compound & space group & case & method & remark & result & expt. \\
\hline
B1 zirconium mononitride(0 0 1) & - & d$_{slab}$ = 18.2 Å & r2SCAN meta-GGA & - & surface energy 1.5 J/m2 & - \\
wurtzite InAs & P63mc & (10-10) surface, 11.1 Å film & PET-OMat-S (machine-learned potential) & - & surface energy 0.4 J/m2 & InAs (F-43m): surface energy 0.43 J/m² (single crystal, (110) face, indentation) \\
F6K5Rb & C2/m & - & HSEsol & doubtful: it includes the strain energy of another functional's geometry & energy of mixing from KF and RbF in the Fm-3m structure 3.937 meV/atom & - \\
orthorhombic ordered Al$_{0.5}$Ga$_{0.5}$N(1 0 0) & Pca2$_{1}$ & d$_{slab}$ = 8.2 Å & DFT (PBE) & - & surface energy 1.8 J/m2 & - \\
WAl4 & I4/m & (110) surface, 13.9 Å film & DFT (PBE) & - & work function 4.0 eV & - \\
orthorhombic perovskite strontium stannate(0 0 1) & Pnma & d$_{slab}$ = 8.7 Å & DFT (PBE) & - & electron affinity 4.6 eV & - \\
FeAs2 & Pnnm & (100) surface, 7.9 Å film & DFT (PBEsol) & doubtful & mean distance to the nearest neighbour 2.280 Å; distance between the film's outermost nuclei 7.206 Å; shortest distance between two atoms 2.245 Å & - \\
gallium(III) oxide (Ga$_{2}$O$_{3}$) & - & (100) film, ~12 Å thick, outermost Ga replaced by Al & DFT (PBEsol) & - & ionization energy 6.8 eV & - \\
tetragonal ordered PbS$_{0.5}$Se$_{0.5}$(1 1 0) & P4/mmm & d$_{slab}$ = 9.0 Å & DFT (PBE) & doubtful: it includes the strain energy of another functional's geometry & surface energy 0.3 J/m2 & - \\
ferroelectric orthorhombic zirconium dioxide(1 0 0) & - & d$_{slab}$ = 5.2 Å & r2SCAN meta-GGA & doubtful: it includes the strain energy of another functional's geometry & surface energy 1.3 J/m2 & ZrO2 (monoclinic, P21/c): mean surface energy 3.4 J/m² (surface enthalpy, anhydrous surface, averaged over facets, calorimetry on nanoparticles) \\
beta-silver(I) telluride & - & - & DFT (PBEsol) & - & volume 22 Å³/atom & volume 22.61 Å³/atom (diffraction) \\
trigonal Si$_{6}$Ge$_{5}$Sn & P3m1 & Mn dopant on a Si site (Mn$_\text{Si}$) (site 4 of 6), 1/18 substitution & DFT-LDA & doubtful: it includes the strain energy of another functional's geometry & substitution energy 2.0 eV & - \\